We ran PW91 on a sheet of CuCoSeTe (on the lattice of FeCoSeTe) and found that its calculated VBM–CBM gap is 0.00 eV.
We ran PBE on Mn6GeSi (space group P4/mmm) (in the Ru6GeSi lattice) and found that its magnetization M is 1.89 μB/atom.
We ran PBEsol on NaLiO (space group P4/nmm) and found that its lattice parameter along the a axis is 3.364 Å, its cell parameter along the c axis is 5.340 Å, its ρ is 2.524 g/cm3, its average nearest-neighbor distance ⟨dNN⟩ is 2.116 Å, its d_min(Na–first shell) is 2.366 Å and its longest Na–X distance (X = first-shell neighbor) is 2.974 Å.
We ran PBE+D3(BJ) on AgO4I (space group I-42m) (+2.4% (001) biaxial strain) and found that its cell volume per atom is 16.7 A^3/atom. In experiments on unstrained AgO4I (I41/a), the volume is 14.51 Å³/atom (diffraction).
When rock-salt CdS is calculated with PBEsol (remark: doubtful; without LO-TO splitting), the highest-frequency Γ mode without LO–TO splitting is 143 cm-1. Experiment gives CdS (F-43m) a highest zone-centre phonon of 246 cm⁻¹ (film, 4.1 nm, 100 K, in situ resonant Raman).
When Al3GaO6 (space group Cm) (-0.75% (001) biaxial strain) is calculated with PBEsol, the calculated VBM–CBM gap is 3.89 eV. In experiments on Al3GaO6 (alloy, R-3c), the band gap is 7.88 eV (film, XPS energy-loss onset).
We ran HSE06 on Al2GaN3 (space group P6_3mc) ([1-100]–[0001] shear strain: +1.8%) and found that its calculated VBM–CBM gap is 4.32 eV. In experiments on Al2GaN3 (alloy, P63mc), the band gap is 4.87 eV (film, optical transmittance and reflectance).
When MoW3S5Se3 (space group Pm) is calculated with LDA (remark: doubtful), the electron band mass is 0.81 mₑ.
We ran rigid-ion Morse (force field) on cubic NiO (at 5 GPa) (remark: without LO-TO splitting) and found that its highest-frequency Γ mode without LO–TO splitting is 384 cm-1. Experiment gives NiO (Fm-3m) a highest zone-centre phonon of 399 cm⁻¹ (at room temperature, by infrared reflectivity, on a single crystal).
We ran PBE+D3(BJ) on TaMoSe4 (space group P-3m1) (-1.5% biaxial strain in the (0001) plane) and found that its out-of-plane strain normal to (0001) is 0.486 %.
When CoMoSi4 (space group R-3m) (at 1.5 GPa) is calculated with CHGNet 0.3.0 (machine-learned potential) (remark: doubtful: it relaxed to a cell whose proportions differ from the given one's by over 8%), the cell volume per atom is 13.8 A^3/atom.
We ran PBE+D3(BJ) on In2SeS (space group Pm) (-1.2% biaxial strain in the (001) plane) and found that its electron band mass is 0.12 mₑ.
When InGaS2 (space group R3m) is calculated with PBE+D3, the hole conductivity effective mass (directional harmonic mean) is 0.302 mₑ, the isotropic shear modulus μ (Hill approximation) is 19.97 GPa, the Hill-averaged Young's modulus is 49.53 GPa, the elastic stiffness constant C11 is 88.64 GPa and the elastic stiffness constant C12 is 26.17 GPa.
We ran HSE06@PBE on HgSO4 (space group Pmn2_1) (in the CdSO4 lattice) and found that its calculated VBM–CBM gap is 3.23 eV. As measured, unstrained HgSO4 (Pmn21) has a band gap of 4.13 eV (298 K, UV-Vis-NIR transmittance).
When W is calculated with PW91, the cell volume per atom is 16.2 A^3/atom. In the lab, it shows a volume of 15.85 Å³/atom (diffraction).
We ran PBE on ZnNa4Te2Cl2 (space group I4/mmm) and found that its near-Fermi-level density of states (DOS, window half-width ≈ 0.2 eV) is 0.175 states/eV per atom.
We ran PW91 on Mg4PI5 (space group P-62m) and found that its calculated VBM–CBM gap is 1.21 eV.
When Mo3TiS4Se4 (space group Pm) is calculated with PBE+D3(BJ), the formation energy from the elements is -0.89 eV per atom.
We ran HSE06@PBE on orthorhombic NaBF4 and found that its calculated min. direct gap is 10.58 eV.
When BaAl2SnO6 (space group I-42m) is calculated with PBE0@PBE, the calculated min. direct gap is 3.045 eV.
When NbSi6C7 (space group R3m) is calculated with PBE, the cell volume per atom is 11.0 A^3/atom.
When ZnNi (space group P4/mmm) (in the PdZn lattice) is calculated with PBEsol, the bulk modulus B0 is 63 GPa.
We ran PBEsol on HfZr2TiO8 (space group Cmm2) (+2.4% biaxial strain in the (001) plane, other dimensions held) and found that its strain energy per atom is 18.22 meV per atom and its mean biaxial stress (tension positive) is 9.503 GPa.
When Li (space group Fm-3m) is calculated with MEAM (force field), the isotropic shear modulus μ (Hill approximation) is 5.62 GPa, the Hill-averaged Young's modulus is 14.75 GPa, the elastic stiffness constant C11 is 16.25 GPa, the elastic stiffness constant C12 is 11.41 GPa, the elastic stiffness constant C44 is 9.78 GPa and the Poisson's ratio (Voigt–Reuss–Hill average) is 0.311. Measurements on Li (Im-3m) find a shear modulus of 2.83 GPa (acoustic pulse-echo) and a Young's modulus of 12 GPa. Measurements on Li (bcc, Im-3m) find a Poisson's ratio of 0.36.